We ran RPBE on pseudobrookite Fe₂O₅Ti (compare: mixture) and found that its volume in RPBE is 11.92 Å³ per atom, its formation energy in RPBE is -1.783 eV per atom and its largest moment on an atom in RPBE is 3.55 μB. As measured, it has a volume of 11.32 Å³/atom (diffraction) and a formation enthalpy of -1753.5 kJ/mol, or -2.2717 eV/atom (pseudobrookite, 298 K).

We ran r2SCAN meta-GGA on BaCu4S3 (P4/mmm) and found that its density is 5.87 g/cm³ and its cohesive energy is 4.05 eV/atom.